DFT results

Compound	Symmetry	System	lab value	Theory	Volume per atom [Å³ per atom]
TiSiC2	Pmm2	-	-	r²SCAN+rVV10	11
orthorhombic Bi2Se3	Pnma	-	volume 28.11 Å³/atom (diffraction)	MACE-MPA-0 (machine-learned potential)	30
monoclinic AlNbO4	C2/m	uniaxial strain ε = -0.75% along [010]	-	r²SCAN+D3(BJ)	12
WPtNi2Al4	R3m	-	-	HSE	13